orthorhombic ordered PbS0.5Te0.5 (Pmm2), -1.5% biaxial strain in the (100) plane by r2SCAN → cell parameter a 4.464 angstrom, cell parameter along the b axis 6.188 angstrom, cell length c 4.539 angstrom, density 7.604 g/cc, mean distance to the closest neighbouring atom 2.977 angstrom, shortest S–neighbor distance in the first coordination shell 2.848 angstrom
tetragonal NaEuZn2 (P4/mmm), at 2 GPa by PBE → cell parameter a 3.596 angstrom, cell length c 7.159 angstrom, density 5.484 g/cc, mean distance to the closest neighbouring atom 3.093 angstrom, shortest Zn–neighbor distance in the first coordination shell 3.075 angstrom, first-shell Zn bond distance (max.) 3.144 angstrom
α-dicobalt silicide by PBEsol → cell parameter a 4.806 angstrom, cell parameter along the b axis 3.672 angstrom, cell length c 6.970 angstrom, density 7.883 g/cc, mean distance to the closest neighbouring atom 2.281 angstrom; vs observed: a = 4.918, b = 3.738, c = 7.109 Å (diffraction, on the paper's own axes), density = 7.42 g/cm³ (α (orthorhombic))
rhombohedral LaYB6C6 (R3m) by PBEsol → cell parameter a 6.132 angstrom, cell length c 12.47 angstrom, density 4.476 g/cc, mean distance to the closest neighbouring atom 1.665 angstrom
orthorhombic Ni2Ag3Cu2Ga (Pmmm), -1% biaxial strain in the (001) plane by PBE → cell parameter a 3.782 angstrom, cell parameter along the b axis 4.008 angstrom, cell length c 7.437 angstrom, density 9.395 g/cc, mean distance to the closest neighbouring atom 2.627 angstrom, shortest Cu–neighbor distance in the first coordination shell 2.638 angstrom
trigonal Ni2CuSn (P3m1) by PBE → cell parameter a 4.240 angstrom, cell length c 10.40 angstrom, density 9.220 g/cc, mean distance to the closest neighbouring atom 2.566 angstrom, shortest Sn–neighbor distance in the first coordination shell 2.549 angstrom, first-shell Sn bond distance (max.) 3.077 angstrom
AuCu2Ti (F-43m) by PBE → cell parameter a 6.166 angstrom, density 10.54 g/cc, mean distance to the closest neighbouring atom 2.670 angstrom
orthorhombic Sc2InN3 (Immm) by PBE → cell parameter a 3.253 angstrom, cell parameter along the b axis 4.589 angstrom, cell length c 9.687 angstrom, density 5.667 g/cc, mean distance to the closest neighbouring atom 2.248 angstrom, shortest In–neighbor distance in the first coordination shell 2.294 angstrom
rhombohedral Sr4PtO6 (R-3c), -1% uniaxial strain along [1-100] by PBEsol → cell parameter a 9.633 angstrom, cell length c 11.88 angstrom, density 6.647 g/cc, mean distance to the closest neighbouring atom 2.237 angstrom, shortest Sr–neighbor distance in the first coordination shell 2.446 angstrom, first-shell Sr bond distance (max.) 2.752 angstrom; vs observed: unstrained Sr4PtO6 (K4CdCl6 type, R-3c): a = 9.74, c = 11.9 Å (X-ray diffraction)
hcp cobalt, +2% uniaxial strain along [0001] by PBEsol → cell parameter a 2.443 angstrom, cell length c 4.042 angstrom, density 9.365 g/cc, mean distance to the closest neighbouring atom 2.443 angstrom, shortest Co–neighbor distance in the first coordination shell 2.443 angstrom, first-shell Co bond distance (max.) 2.465 angstrom; vs observed: unstrained Co (P63/mmc): density = 8.71 g/cm³ (printed as specific gravity); unstrained Co (α, hP2, P63/mmc): a = 2.507, c = 4.069 Å (298 K)
YScAl2O6 (P21/c), at 5 GPa by PBEsol → cell parameter a 5.153 angstrom, cell parameter along the b axis 5.166 angstrom, cell length c 9.586 angstrom, density 4.305 g/cc, mean distance to the closest neighbouring atom 1.835 angstrom, shortest O–neighbor distance in the first coordination shell 1.749 angstrom
monoclinic sodium hydroxide, +1.6% uniaxial strain along [001] by PBE → cell parameter a 3.434 angstrom, cell parameter along the b axis 3.419 angstrom, cell length c 6.062 angstrom, density 1.950 g/cc, mean distance to the closest neighbouring atom 1.427 angstrom, shortest O–neighbor distance in the first coordination shell 0.973 angstrom; vs observed: unstrained NaOH (Cmcm): density = 2.03 g/cm³
monoclinic TaMoAs2Cl2 (Cm), +1.2% uniaxial strain along [001] by PBE+D3(BJ) → cell parameter a 12.30 angstrom, cell parameter along the b axis 3.241 angstrom, cell length c 5.799 angstrom, density 7.387 g/cc, mean distance to the closest neighbouring atom 2.483 angstrom, shortest Cl–neighbor distance in the first coordination shell 2.450 angstrom
rhombohedral Fe3GaBi (R-3m), +1.6% biaxial strain in the (0001) plane by PBE → cell parameter a 5.450 angstrom, cell length c 18.45 angstrom, density 9.371 g/cc, mean distance to the closest neighbouring atom 2.577 angstrom, shortest Bi–neighbor distance in the first coordination shell 2.757 angstrom, first-shell Bi bond distance (max.) 3.577 angstrom
monoclinic CeCu3GaAl (P2/m), -1.2% biaxial strain in the (010) plane by LDA → cell parameter a 4.930 angstrom, cell parameter along the b axis 4.129 angstrom, cell length c 5.008 angstrom, density 7.865 g/cc, mean distance to the closest neighbouring atom 2.543 angstrom, shortest Al–neighbor distance in the first coordination shell 2.465 angstrom
rhombohedral aluminium oxide (R3m), +2.4% uniaxial strain along [0001] by PBE → cell parameter a 3.024 angstrom, cell length c 17.92 angstrom, density 3.579 g/cc, mean distance to the closest neighbouring atom 1.888 angstrom, shortest Al–neighbor distance in the first coordination shell 1.747 angstrom, first-shell Al bond distance (max.) 2.047 angstrom; vs observed: unstrained Al2O3 (phase not stated): density = 3.9 g/cm³ (fiber)